Within HSE06 hybrid DFT, CaAu2F12 in P-4m2, no. 115 is found to have a computed minimum vertical gap between the valence and conduction bands of 3.79 eV, a computed SOC-corrected band gap of 3.70 eV and a computed direct gap E_g,dir with spin-orbit coupling included of 3.80 eV.
Within HSE06 hybrid DFT, C11H17N5S2 in P-1, no. 2 is found to have a computed minimum vertical gap between the valence and conduction bands of 3.17 eV and a computed SOC-corrected band gap of 3.12 eV.
Within HSE06 hybrid DFT, C16H13N3O3 in R3, no. 146 is found to have a computed minimum vertical gap between the valence and conduction bands of 3.81 eV and a computed SOC-corrected band gap of 3.81 eV.
Cs3Y(PO4)2 in P21 was studied in HSE06 hybrid DFT, where its computed minimum vertical gap between the valence and conduction bands equals 6.26 eV and its computed SOC-corrected band gap equals 6.26 eV.
Within HSE06 hybrid DFT, RbTlNbBr6 in C2/c, no. 15 is found to have a computed minimum vertical gap between the valence and conduction bands of 1.45 eV.
In experiments on MnO2 (P42/mnm), the band gap is 0.26 eV (powder). Within HSE06 hybrid DFT, MnO2 in P6_3mc, no. 186 is found to have a computed minimum vertical gap between the valence and conduction bands of 3.46 eV.
ZnTa2N4 in Fd-3m was studied in GW (G0W0 from r2SCAN), where its computed minimum vertical gap between the valence and conduction bands equals 1.08 eV, its renormalisation factor Z at the valence-band maximum equals 0.75, its quasiparticle weight at the conduction band minimum equals 0.78, its computed SOC-corrected band gap equals 1.07 eV and its computed direct gap E_g,dir with spin-orbit coupling included equals 1.07 eV.
Within HSE06 hybrid DFT, ThAgPO in P4/nmm, no. 129 is found to have a computed minimum vertical gap between the valence and conduction bands of 0.73 eV, a computed SOC-corrected band gap of 0.30 eV and a computed direct gap E_g,dir with spin-orbit coupling included of 0.63 eV.
Within HSE06 hybrid DFT, LiNd5S8 in I-4, no. 82 (remark: 4f levels left out) is found to have a computed minimum vertical gap between the valence and conduction bands of 2.69 eV.
Within HSE06 hybrid DFT, Bi2SnSe4 in Cmcm, no. 63 is found to have a computed minimum vertical gap between the valence and conduction bands of 1.26 eV, a computed SOC-corrected band gap of 0.30 eV and a computed direct gap E_g,dir with spin-orbit coupling included of 0.53 eV.
Within r2SCAN meta-GGA, Na2MgHfS4 in P2/m, no. 10 is found to have a computed minimum vertical gap between the valence and conduction bands of 1.68 eV and a computed SOC-corrected band gap of 1.65 eV.
Within HSE06 hybrid DFT, NaCrSe2 in R-3m, no. 166 is found to have a computed minimum vertical gap between the valence and conduction bands of 2.07 eV.
Within HSE06 hybrid DFT, Sr2FeN2 in C2/m, no. 12 is found to have a computed minimum vertical gap between the valence and conduction bands of 1.70 eV.
SrAl2Sb2 in R-3m was studied in HSE06 hybrid DFT, where its computed minimum vertical gap between the valence and conduction bands equals 0.99 eV, its computed SOC-corrected band gap equals 0.28 eV and its computed direct gap E_g,dir with spin-orbit coupling included equals 0.96 eV.
Within HSE06 hybrid DFT, CeSc2Br6 in C2/m is found to have a computed minimum vertical gap between the valence and conduction bands of 0.59 eV.
Within r2SCAN meta-GGA, Ac(SO4)F in C2/m is found to have a computed minimum vertical gap between the valence and conduction bands of 6.42 eV and a computed SOC-corrected band gap of 6.43 eV.
Within HSE06 hybrid DFT, Fr2NpO2Br4 in P2_1/c, no. 14 is found to have a computed minimum vertical gap between the valence and conduction bands of 2.77 eV.
Within HSE06 hybrid DFT, ordered Sr1.5Ca0.5Bi in Ibam, no. 72 is found to have a computed minimum vertical gap between the valence and conduction bands of 0.64 eV.
AgP3Se6 in C2, no. 5 was studied in HSE06 hybrid DFT, where its computed minimum vertical gap between the valence and conduction bands equals 1.82 eV and its computed SOC-corrected band gap equals 1.39 eV.
In the lab, Zn2In2S5 (R3m) shows a band gap of 2.7 eV (IIIa, 300 K, direct, E perpendicular to c, absorption) and a band gap of 2.65 eV (IIIa, 77 K, direct, E perpendicular to c, reflection). Within GW (G0W0 from r2SCAN), Zn2In2S5 in R3m, no. 160 is found to have a computed minimum vertical gap between the valence and conduction bands of 1.10 eV, a renormalisation factor Z at the valence-band maximum of 0.74, a quasiparticle weight at the conduction band minimum of 0.78, a computed SOC-corrected band gap of 1.09 eV and a computed direct gap E_g,dir with spin-orbit coupling included of 1.09 eV.
Within r2SCAN+rVV10, K2La2PaS6 in C2/m, no. 12 is found to have a computed minimum vertical gap between the valence and conduction bands of 0.79 eV and a computed SOC-corrected band gap of 0.63 eV.
Within HSE06 hybrid DFT, CuVS3 in Pnma, no. 62 is found to have a computed minimum vertical gap between the valence and conduction bands of 0.83 eV, a computed SOC-corrected band gap of 0.74 eV and a computed direct gap E_g,dir with spin-orbit coupling included of 0.82 eV.
Within r2SCAN meta-GGA, SrGeF6 in Fm-3m, no. 225 is found to have a computed minimum vertical gap between the valence and conduction bands of 7.29 eV.
Within r2SCAN meta-GGA, NaRuO(AsO4) in C2/c, no. 15 is found to have a computed minimum vertical gap between the valence and conduction bands of 0.65 eV.
CoSeO4·5H2O in P-1, no. 2 was studied in HSE06 hybrid DFT, where its computed minimum vertical gap between the valence and conduction bands equals 4.52 eV.
CePuBr6 in C2/m, no. 12 was studied in HSE06 hybrid DFT, where its computed minimum vertical gap between the valence and conduction bands equals 3.42 eV.
Within HSE06 hybrid DFT, C9H10CuN6O in P-1, no. 2 is found to have a computed minimum vertical gap between the valence and conduction bands of 2.98 eV.
Within HSE06 hybrid DFT, NaTi5Se8 in C2/m, no. 12 is found to have a computed minimum vertical gap between the valence and conduction bands of 0.57 eV.
Within HSE06 hybrid DFT, C5H7CdCl2N3O3 in P-1, no. 2 is found to have a computed minimum vertical gap between the valence and conduction bands of 3.25 eV and a computed SOC-corrected band gap of 3.23 eV.
RaSr2In6O12 in P-6, no. 174 was studied in r2SCAN meta-GGA, where its computed minimum vertical gap between the valence and conduction bands equals 2.55 eV and its computed SOC-corrected band gap equals 2.50 eV.
Within r2SCAN meta-GGA, NaI3O8 in P-4 is found to have a computed minimum vertical gap between the valence and conduction bands of 3.83 eV and a computed SOC-corrected band gap of 3.65 eV.
Within r2SCAN meta-GGA, EuMgNiH4 in P2_13, no. 198 is found to have a computed minimum vertical gap between the valence and conduction bands of 0.75 eV.